Within HISS, Y₂AgAuTe (P-6m2) (at 1.5 GPa) is found to have a volume of 26.1 Å³/atom. Within r2SCAN+SOC, Tl2S (P-3m1) is found to have a volume of 31.2 Å³/atom. In the lab, it shows a volume of 28.71 Å³/atom (diffraction). Within PET-MAD-S 1.6 (machine-learned potential), Hf₂InC MAX phase is found to have a volume of 17.5 Å³/atom. NaInSiF6 (P312) was studied in PET-MAD-S 1.6 (machine-learned potential), where its volume equals 16.2 Å³/atom. ordered Al₀.₅Ga₀.₅P₀.₂₅As₀.₂₅Sb₀.₅ (Amm2) was studied in DFT-r2SCAN, where its volume equals 25.2 Å³/atom. Ca2Rh3As (R-3m) (+0.5% biaxial strain in the (0001) plane) was studied in DFT-PBEsol, where its volume equals 17.2 Å³/atom. BaPdO₃ (P6₃22) was studied in SevenNet-l3i5 (machine-learned potential), where its volume equals 18.0 Å³/atom. PdMnO₂ (R-3m) was studied in PET-OMat-S (machine-learned potential), where its volume equals 12.3 Å³/atom. Within PET-OMAD-S (machine-learned potential), BaGa₃In (I4mm) is found to have a volume of 23.8 Å³/atom. CaThI₂Br₄ (C2) was studied in PET-MAD-S 1.6+D3(BJ) (machine-learned potential), where its volume equals 38.8 Å³/atom. Within DFT-PBEsol, Zn₂Ga₂O₅ (R3m) is found to have a volume of 10.9 Å³/atom. Within optB86b-vdW, MgHf2Au3 (P4/mmm) (at 10 GPa) is found to have a volume of 17.3 Å³/atom.